| compound | space group | case | theory | remark | result | lab value |
|---|---|---|---|---|---|---|
| Rb2GeBr3Cl2I | #8 | Cm atomic arrangement with 50% mixed pairs | PBE0 | - | optical absorption threshold at 10 per micron 3.111 eV; 589 nm reflectivity 12.28 %; 589 nm refractive index 2.079; k (589 nm) 0.011; 193 nm refractive index 2.639; k (193 nm) 0.225 | - |
| Sn2TiS2Se4 | #156 | at 3 gigapascals | mBEEF | - | optical absorption threshold at 10 per micron 1.477 eV; 589 nm reflectivity 31.71 %; 589 nm refractive index 3.298; k (589 nm) 0.919; 193 nm refractive index 2.190; k (193 nm) 2.275 | - |
| barium yttrium oxide Ba2Y2O5 | #12 | constrained to the Ba2Sc2O5 lattice | r2SCAN | - | optical absorption threshold at 10 per micron 4.965 eV; 589 nm reflectivity 11.74 %; 589 nm refractive index 2.042; k (589 nm) 0.000; 193 nm refractive index 2.481; k (193 nm) 0.665 | - |
| CS2 | #64 | - | rVV10 | - | optical absorption threshold at 10 per micron 2.885 eV; 589 nm reflectivity 21.57 %; 589 nm refractive index 2.735; k (589 nm) 0.000; 193 nm refractive index 1.757; k (193 nm) 0.321 | - |
| Ag2HgGeS2Te2 | Aem2 | - | PBEsol | - | optical absorption threshold at 10 per micron 1.160 eV; 589 nm reflectivity 32.96 %; 589 nm refractive index 3.234; 193 nm refractive index 1.623; k (193 nm) 1.945 | - |
| RbK2AsF6 | #225 | - | GW (G0W0@PBEsol) | - | optical absorption threshold at 10 per micron 6.640 eV; 589 nm reflectivity 3.514 %; 589 nm refractive index 1.461; k (589 nm) 0.000; 193 nm refractive index 1.801; k (193 nm) 0.001 | - |
| Al2In3P3Sb2 | #44 | - | PBEsol | - | optical absorption threshold at 10 per micron 1.909 eV; 589 nm reflectivity 39.65 %; 589 nm refractive index 4.274; k (589 nm) 0.716; 193 nm refractive index 1.000; k (193 nm) 2.322 | - |
| InAgCdMgS4 | #8 | - | HSE06 | - | optical absorption threshold at 10 per micron 3.857 eV; 589 nm reflectivity 17.00 %; 589 nm refractive index 2.394; k (589 nm) 0.134; 193 nm refractive index 2.493; k (193 nm) 1.375 | - |
| thortveitite-type Sc2Ge2O7 | C2/m | at 3 GPa | r²SCAN50 | - | optical absorption threshold at 10 per micron 10.15 eV; 589 nm reflectivity 6.151 %; 589 nm refractive index 1.660; k (589 nm) 0.000; 193 nm refractive index 1.772; k (193 nm) 0.000 | Sc2Ge2O7 (C2/m) at ambient pressure: refractive index 1.847 |
| barium indium oxide BaIn4O7 | #59 | - | PBEsol | - | optical absorption threshold at 10 per micron 2.692 eV; 589 nm reflectivity 16.70 %; 589 nm refractive index 2.334; k (589 nm) 0.302; 193 nm refractive index 1.965; k (193 nm) 0.670 | - |
| B4BiAsSb2 | #38 | +0.8% biaxial strain parallel to (001) | HSE06 | - | optical absorption threshold at 10 per micron 3.203 eV; 589 nm reflectivity 29.72 %; 589 nm refractive index 3.397; k (589 nm) 0.032; 193 nm refractive index 2.365; k (193 nm) 3.161 | - |
| gold aluminum gallium selenide Au2AlGaSe4 | #82 | - | r2SCAN | - | optical absorption threshold at 10 per micron 1.850 eV; 589 nm reflectivity 34.10 %; 589 nm refractive index 3.520; k (589 nm) 0.967; 193 nm refractive index 2.236; k (193 nm) 1.760 | - |
| AlGa2B2N5 | #44 | - | r2SCAN | - | optical absorption threshold at 10 per micron 4.964 eV; 589 nm reflectivity 15.02 %; 589 nm refractive index 2.266; k (589 nm) 0.000; 193 nm refractive index 2.799; k (193 nm) 0.495 | - |
| magnesium aluminum oxide Mg2Al2O5 | #194 | - | RS-DDH | - | optical absorption threshold at 10 per micron 7.405 eV; 589 nm reflectivity 5.478 %; 589 nm refractive index 1.611; k (589 nm) 0.000; 193 nm refractive index 1.784; k (193 nm) 0.000 | - |
| gold aluminum tin selenide AuAlSnSe4 | #5 | C2 atomic arrangement | B1WC | - | optical absorption threshold at 10 per micron 1.444 eV; 589 nm reflectivity 29.03 %; 589 nm refractive index 3.106; k (589 nm) 0.803; 193 nm refractive index 2.125; k (193 nm) 2.028 | - |
| pyrite-type GeN2 | - | - | GW (G0W0@r²SCAN) | - | optical absorption threshold at 10 per micron 4.989 eV; 589 nm reflectivity 17.80 %; 589 nm refractive index 2.460; k (589 nm) 0.000; 193 nm refractive index 3.114; k (193 nm) 0.467 | - |
| magnesium titanium oxide MgTiO3 | #167 | - | HSE06 | - | optical absorption threshold at 10 per micron 4.411 eV; 589 nm reflectivity 13.70 %; 589 nm refractive index 2.175; k (589 nm) 0.000; 193 nm refractive index 2.120; k (193 nm) 1.501 | MgTiO3 (geikielite (hexagonal), R-3): refractive index 2.19 (mean index) |
| cinnabar-type CdTe | - | +1.2% shear deformation between [11-20] and [0001] | HSE12s | - | optical absorption threshold at 10 per micron 2.909 eV; 589 nm reflectivity 31.64 %; 589 nm refractive index 3.551; k (589 nm) 0.254; 193 nm refractive index 1.502; k (193 nm) 2.407 | unstrained CdTe (zincblende, F-43m): refractive index 2.6 (infrared) |
| ZnGeP2 | #39 | - | PBEsol | - | optical absorption threshold at 10 per micron 1.797 eV; 589 nm reflectivity 41.97 %; 589 nm refractive index 4.450; k (589 nm) 0.984; 193 nm refractive index 1.334; k (193 nm) 2.678 | ZnGeP2 (I-42d): refractive index 3.14 (at 2300 nm) |
| Ca3SrPo4 | #221 | +1.5% biaxial strain parallel to (110) | PBEsol | - | optical absorption threshold at 10 per micron 2.298 eV; 589 nm reflectivity 32.34 %; 589 nm refractive index 3.613; k (589 nm) 0.285; 193 nm refractive index 1.032; k (193 nm) 2.111 | - |
| barium zinc arsenide BaZn2As2 | #164 | -1% biaxial strain parallel to (0001) | TPSSh | - | optical absorption threshold at 10 per micron 1.971 eV; 589 nm reflectivity 40.04 %; 589 nm refractive index 4.288; k (589 nm) 0.802; 193 nm refractive index 1.433; k (193 nm) 2.461 | - |
| hafnium vanadium tungsten oxide HfV2WO10 | #75 | - | mTASK | doubtful: the cell's symmetry or starting geometry may have kept it from a lower structure | optical absorption threshold at 10 per micron 3.878 eV | - |
| potassium tin bromide K2SnBr6 | #87 | - | PBEsol | - | optical absorption threshold at 10 per micron 2.429 eV; 589 nm reflectivity 16.50 %; 589 nm refractive index 2.333; k (589 nm) 0.260; 193 nm refractive index 2.153; k (193 nm) 1.214 | - |
| MgVO3 | Cmcm | -1% biaxial strain in the (010) plane | DSH | - | optical absorption threshold at 10 per micron 7.564 eV; 589 nm reflectivity 5.523 %; 589 nm refractive index 1.614; k (589 nm) 0.000; 193 nm refractive index 1.768; k (193 nm) 0.000 | - |
| K6OSe2 | P-3m1 | - | HSE06 | - | optical absorption threshold at 10 per micron 3.859 eV; 589 nm reflectivity 10.16 %; 589 nm refractive index 1.936; k (589 nm) 0.000; 193 nm refractive index 1.991; k (193 nm) 1.516 | - |
| cubic AlLaO3 | #221 | - | PBEsol+D3 | - | optical absorption threshold at 10 per micron 4.694 eV; 589 nm reflectivity 14.98 %; 589 nm refractive index 2.263; k (589 nm) 0.000; 193 nm refractive index 2.485; k (193 nm) 0.570 | AlLaO3 (R-3c): refractive index 2 (at 1240 nm, spectroscopic ellipsometry) |
| AlSCl | #160 | uniaxial [11-20] strain of -0.8% | rev-vdW-DF2 | - | optical absorption threshold at 10 per micron 4.779 eV; 589 nm reflectivity 13.59 %; 589 nm refractive index 2.168; k (589 nm) 0.000; 193 nm refractive index 2.271; k (193 nm) 1.635 | - |
| Hg3GeO4 | #1 | - | PBEsol | - | optical absorption threshold at 10 per micron 2.467 eV; 589 nm reflectivity 22.77 %; 589 nm refractive index 2.826; k (589 nm) 0.007; 193 nm refractive index 1.710; k (193 nm) 1.111 | - |
| SrPbSn2O6 | I-42m | - | r2SCAN | - | optical absorption threshold at 10 per micron 4.096 eV; 589 nm reflectivity 14.81 %; 589 nm refractive index 2.251; k (589 nm) 0.000; 193 nm refractive index 2.070; k (193 nm) 1.039 | - |
| CuHSe | Ama2 | - | r2SCAN | - | optical absorption threshold at 10 per micron 2.018 eV; 589 nm reflectivity 32.35 %; 589 nm refractive index 3.497; k (589 nm) 0.674; 193 nm refractive index 2.351; k (193 nm) 1.196 | - |
| BaLi2SiO4 | #121 | -2% biaxial strain parallel to (100) | r2SCAN | - | optical absorption threshold at 10 per micron 6.745 eV; 589 nm reflectivity 7.613 %; 589 nm refractive index 1.762; k (589 nm) 0.000; 193 nm refractive index 2.154; k (193 nm) 0.083 | - |
| ZnNa2SiSe4 | #121 | constrained to the Na2CdSiSe4 lattice | PBEsol | - | optical absorption threshold at 10 per micron 2.592 eV; 589 nm reflectivity 21.41 %; 589 nm refractive index 2.696; k (589 nm) 0.250; 193 nm refractive index 2.024; k (193 nm) 1.549 | - |